First-principles data

B11 TiAu in P4/nmm
functional: PET-OMAD-S (machine-learned potential)
B0: 150 GPa

beta-Sn in I4₁/amd, under uniaxial strain of +0.5% in the [100] direction
functional: GFN1-xTB (tight binding)
remark: doubtful: this method may have relaxed the cell to another structure than the given one
cell volume per atom: 21.6 A^3/atom
experimental value: unstrained Sn (I41/amd): volume 27.05 Å³/atom (diffraction)

Sn₂Ge₄Se₂TeS₃ in Cm
functional: DFT (PBEsol)
remark: doubtful: the cell and its end members may not have kept one structure
alloy formation enthalpy from the P3m1 parent compounds SnGe₂SeTe₂ and SnGe₂SeS₂: 17.09 meV atom⁻¹

YCuSi in P-62m
functional: r2SCAN meta-GGA
cell volume per atom: 18.0 A^3/atom
experimental value: YCuSi (P63/mmc): volume 18.49 Å³/atom (diffraction)

ZrHfRu₂ in P4/mmm
functional: r2SCAN meta-GGA
cell volume per atom: 17.1 A^3/atom

Zn₄AuCu in P4/mmm
functional: HSE06 hybrid DFT
density of states within about 0.2 eV of the Fermi energy: 0.177 states/eV per atom

TiRu₇ in P6̄m2
functional: r2SCAN meta-GGA
cell volume per atom: 13.8 A^3/atom

InGa₇Se₆S₂ in P3m1, at p = 1.5 GPa
functional: r2SCAN+D3(BJ)
lowest ω_opt(Γ) (< 0 if imaginary): 16.43 1/cm

Ca₂LaFeO₆ in Fm3̄m
functional: MACE-MPA-0 (machine-learned potential)
remark: not the ground state
lowest ω_opt(Γ) (< 0 if imaginary): -220.7 1/cm

Na2La2Se3S in Cm
functional: DFT (PBEsol)
remark: doubtful
hole effective mass (harmonic mean over directions): 1.314 m_e

SnAs₃ in Pmm2
functional: HSEsol
calculated bandgap: 0.00 eV

Ba₂STe in R3m
functional: r2SCAN meta-GGA
lattice parameter along the a axis: 4.659 angstrom
cell parameter along the c axis: 24.39 angstrom
mass per unit volume: 4.718 g/cc
average distance from each atom to its closest neighbor: 3.310 angstrom

Ru
functional: vdW-DF3-opt2
lowest ω_opt(Γ) (< 0 if imaginary): 196.2 1/cm

hexagonal Pd2Ge in P-62m, +1% biaxial strain in the (0001) plane
functional: DFT (PBEsol)
cell volume per atom: 14.7 A^3/atom

YIn₃N₄ in P4̄3m
functional: HSE06 hybrid DFT
calculated bandgap: 1.62 eV

WRu3 in Pm-3m
functional: N12
remark: without LO-TO splitting
highest phonon wavenumber at q = 0 (without LO–TO splitting): 184 1/cm

MgAu₂F₈ in C2/m, -4.5% biaxial strain parallel to (001), zero out-of-plane strain
functional: HSE06+D3(BJ)
calculated bandgap: 4.04 eV

MgY₃N in Pm3̄m, under biaxial strain of -3% in the (001) plane
functional: HSE06 hybrid DFT
ΔE vs. the undeformed cell: 19.62 meV atom⁻¹
mean in-plane stress (negative in compression): -5.073 GPa

AgSnGaF6 in P312
functional: DFT (PBEsol)
cell volume per atom: 15.1 A^3/atom

Cd₂Zn₃S₃Se₂ in Imm2, under biaxial strain of +3% in the (010) plane
functional: r2SCAN meta-GGA
calculated Eg^dir: 1.398 eV

LiAg₃ZrSe₄ in P4̄3m
functional: r2SCAN meta-GGA
low-frequency dielectric constant: 9.5

Sr₂Y in I4/mmm
functional: HSE06 hybrid DFT
calculated bandgap: 0.00 eV

Sc2MnAgC in P4/mmm, +0.5% uniaxial strain along [001]
functional: HSE06 hybrid DFT
calculated bandgap: 0.00 eV

ZrNbVW in F4̄3m
functional: mBEEF
cell volume per atom: 16.7 A^3/atom